| Formula | Space group | System | Theory | Remark | Result | expt. |
|---|---|---|---|---|---|---|
| 2H-Au | - | under biaxial strain of +1.6% in the (11-20) plane | EAM (force field) | - | average volume per atom 17.0 Å³/atom | unstrained Au (P63/mmc): volume = 17.77 Å³/atom (diffraction) |
| Si2N2O | No. 36 | +2% [010] uniaxial strain | PBE | - | calculated direct gap E_g,dir 4.864 eV | - |
| Sc2ZnSnO6 | No. 187 | - | PET-OMat-S (machine-learned potential) | - | average volume per atom 12.5 Å³/atom | - |
| w-AlN | - | ε = +1% along [0001], all other strain components zero | PBE | - | electron effective mass 0.30 m0 | - |
| HfVSe4 | No. 164 | - | PBE | - | calculated band gap E_g 0.00 eV | - |
| ordered SnS1.25Se0.75 | No. 8 | under an applied pressure of 2 GPa | MACE-MPA-0+D3(BJ) (machine-learned potential) | - | average volume per atom 22.3 Å³/atom | - |
| ordered PbZr0.5Ti0.5O3 | No. 123 | - | MACE-MPA-0 (machine-learned potential) | - | lowest zone-centre optic mode frequency (negative when imaginary) -214.5 cm-1 | - |
| AgScBi2O7 | No. 119 | under an applied pressure of 2.5 GPa | PBEsol | - | a 3.986 Å; c lattice constant 20.32 Å; volumetric mass density 7.024 g/cm³; mean nearest-neighbour (NN) spacing 2.121 Å | - |
| SnSi4C5 | P3m1 | +4.5% uniaxial strain along [11-20] | GW (G0W0 from PBE) | - | calculated band gap E_g 1.36 eV | - |
| In4NPAs2 | No. 111 | under an applied pressure of 0.5 GPa | PBEsol | doubtful | electronic density of states near the Fermi level (within about 0.2 eV) 0.073 states/eV per atom | - |
| wurtzite CuBr | - | - | GFN1-xTB (tight binding) | - | average volume per atom 24.5 Å³/atom | volume = 23.77 Å³/atom (diffraction) |
| ordered In0.5Al1.5O3 | No. 146 | - | HSE06@PBE | - | calculated band gap E_g 5.17 eV | - |
| Fe2O3 | No. 167 | -3% [0001] uniaxial strain | MACE-MPA-0 (machine-learned potential) | - | average volume per atom 10.8 Å³/atom | unstrained Fe2O3 (R-3c): volume = 10.04 Å³/atom (diffraction) |
| Si2GeO6 | No. 21 | under biaxial strain of -1% in the (001) plane | r²SCAN | - | strain-induced change in total energy 1.269 meV atom⁻¹; mean in-plane stress (negative in compression) -1.268 GPa | - |
| TaNbS5 | No. 107 | - | MACE-MPA-0 (machine-learned potential) | - | average volume per atom 35.1 Å³/atom | - |
| WMoS4 | Pmn21 | - | PBE+D3(BJ) | - | calculated band gap E_g 0.00 eV | WMoS4 (alloy, P63/mmc): band gap = 1.4 eV (photoluminescence at ambient conditions) |
| rock-salt NaBr | Fm-3m | - | GW (G0W0 from LDA) | - | calculated band gap E_g 6.54 eV | band gap = 7.5 eV (rock-salt, approximate) |
| Hf2ZrVO8 | No. 12 | - | PBEsol | - | volumetric mass density 8.521 g/cm³; mean nearest-neighbour (NN) spacing 2.107 Å; a 11.70 Å; b-axis lattice constant 3.508 Å; c lattice constant 6.046 Å; angle between the a and c axes of the conventional cell 99.86 degrees | - |
| ordered In0.5Ga0.5P | No. 156 | -2% [1-100] uniaxial strain | PBE | - | ⟨ε_⊥⟩ 0.494 % | - |
| HfNbC2 | No. 123 | - | PBEsol | doubtful: it includes the strain energy of another functional's geometry | heat of formation -0.82 eV atom⁻¹ | - |
| Cu3S2Se | No. 187 | - | LDA | - | electronic density of states near the Fermi level (within about 0.4 eV) 0.306 states/eV per atom | - |
| LaNi2In4 | No. 62 | - | PBE | - | a 18.36 Å; b-axis lattice constant 4.537 Å; c lattice constant 7.077 Å | - |
| Cu3GeO4 | No. 8 | - | vdW-DF-cx | - | electronic density of states near the Fermi level (within about 0.2 eV) 0.826 states/eV per atom; max. atomic spin moment m_s 0.000 μB | - |
| ScBi2FeO6 | No. 146 | - | PET-OMat-S (machine-learned potential) | - | average volume per atom 13.5 Å³/atom | - |